At the HSE06@PBE level, TaInSr₂O₆ [P4/mmm, tetragonal] shows a calculated VBM–CBM gap of 2.5 eV. When TaInSr2O6 (P21/c) is measured, the band gap is 3.84 eV (powder, diffuse reflectance).
According to r²SCAN, HgZnTe2 [R3m] (on the lattice of CdZnTe2) has a calculated VBM–CBM gap of 0.3 eV.
According to mBJ, MgZn2O3 [Imm2] (at 20 GPa) has a calculated VBM–CBM gap of 3.5 eV. In the lab, MgZn2O3 (alloy, P63mc) shows a band gap of 3.99 eV (film, optical transmission).
According to PW91, MoHfO₅ [Pm, monoclinic] has a calculated VBM–CBM gap of 0.4 eV.
At the GGA-PBE level, In₄Cu₃Au [P2/m, monoclinic] shows a calculated VBM–CBM gap of 0.0 eV.
At the HSE06@PBE level, ZrAl₂PbO₆ [Imm2, orthorhombic] shows a calculated VBM–CBM gap of 3.9 eV.
According to r²SCAN, lithium metagermanate [Cmc2₁, orthorhombic] (+1% biaxial strain parallel to (010), zero out-of-plane strain) has a calculated VBM–CBM gap of 4.4 eV. In experiments on unstrained Li2GeO3 (Cmc21), the optical gap is 6.0 eV.
According to mBJ, zinc germanium nitride [R3m, rhombohedral] (remark: doubtful: so small a gap may close between the k-points) has a calculated VBM–CBM gap of 0.0 eV. In experiments on ZnGeN2 (Pna21), the band gap is 3.2 eV (powder, diffuse reflectance at room temperature).